Zn<sub>3</sub>La<sub>2</sub>P<sub>4</sub> (Pmn2<sub>1</sub>, #31); r²SCAN+rVV10; theoretical E<sub>g</sub>: 0.12 eV
PdSiS3 (C2/m); HSE; theoretical E<sub>g</sub>: 2.31 eV
Ca(BrO3)2 (P-3); r²SCAN; theoretical E<sub>g</sub>: 5.07 eV
cubic perovskite caesium magnesium fluoride; HSE; theoretical E<sub>g</sub>: 9.09 eV
Nd2Tb4O8(O2) (C2/m); r²SCAN (remark: 4f levels left out); theoretical E<sub>g</sub>: 3.97 eV
Mn<sub>9</sub>Ni<sub>3</sub>O<sub>16</sub> (P1, #1); r²SCAN+U; theoretical E<sub>g</sub>: 0.43 eV
Cd<sub>2</sub>CaCl<sub>6</sub> (P-31m, #162); HSE; theoretical E<sub>g</sub>: 5.15 eV
Zr3TaN4 (R-3m); r²SCAN; theoretical E<sub>g</sub>: 0.00 eV
CuAu3TeSe (R3m); HSE06+D3; theoretical E<sub>g</sub>: 2.07 eV
potassium chlorate(V) (KClO<sub>3</sub>) (P-43m, #215); DD-RSH-CAM; theoretical E<sub>g</sub>: 9.77 eV [measured: KClO3 (P21/m): band gap = 8.0 eV (reflection and photoemission yield spectra)]
BaAlRhO4 (P21/m); r²SCAN; theoretical E<sub>g</sub>: 2.35 eV
rock-salt yttrium(II) oxide; r²SCAN; theoretical E<sub>g</sub>: 0.00 eV